DFT results

GGA-PBE predicts that hexagonal Na2Te (No. 194) (pressure: 0.5 GPa) has a lattice constant a of 5.214 Å, a lattice constant c of 7.067 Å, a density of 3.466 g/cm³, a mean distance to the nearest neighbour of 3.170 Å and a mean distance from the Te site to its 3 nearest neighbours of 3.010 Å. Measurements on Na2Te (Fm-3m) at ambient pressure find a density of 2.9 g/cm³.
AM05 predicts that clinocervantite (SbO2) has a calculated band gap of 2.25 eV. In the lab, SbO2 (phase not stated) shows an optical gap of 2.95 eV (UV spectroscopy).
MACE-MPA-0 (machine-learned potential) gives tetragonal Ba2RuNbO6 (No. 123) (remark: without LO-TO splitting) a highest zone-center phonon frequency of 568 cm-1.
GGA-PBE predicts that β-MoGe2 has a volume of 15.4 Å³/atom. Experiment gives MoGe2 (Pnma) a volume of 15.65 Å³/atom (diffraction).
GGA-PBEsol predicts that trirutile-type MgTa2O6 (pressure: 12 GPa) has a change in volume of -5.439 %.
r²SCAN gives wurtzite SnC a lowest optical phonon at the zone centre (negative if imaginary) of 101.9 cm⁻¹.
PBE+D3(BJ) gives Cd3SeTe2 (P3m1) a volume of 32.6 Å³/atom.
MACE-MPA-0 (machine-learned potential) predicts that monoclinic NbPtSe2Te2 (No. 10) (remark: doubtful: it includes the strain energy of another functional's geometry) has a formation energy of -0.40 eV/atom.
GGA-PBEsol gives monoclinic CoPt3Ni2 (No. 12) (biaxially strained by -1.5% in the (001) plane) a calculated band gap of 0.00 eV.
HSE gives wurtzite InN a calculated smallest direct gap of 0.729 eV. In the lab, InN (P63mc) shows a band gap of 0.7 eV (300 K, direct).
r2SCAN+D3(BJ) predicts that Bi8S9 (R-3m) has a density of 7.063 g/cm³, a mean distance to the nearest neighbour of 2.806 Å, a lattice constant a of 4.071 Å, a lattice constant c of 96.33 Å and a mean distance from the S site to its first shell of neighbours of 2.857 Å.
r²SCAN gives beta-Si3N4 (P63/m) (at 10 GPa) a volume of 10.0 Å³/atom. In the lab, Si3N4 (P63/m) at ambient pressure shows a volume of 10.39 Å³/atom (150 K, diffraction).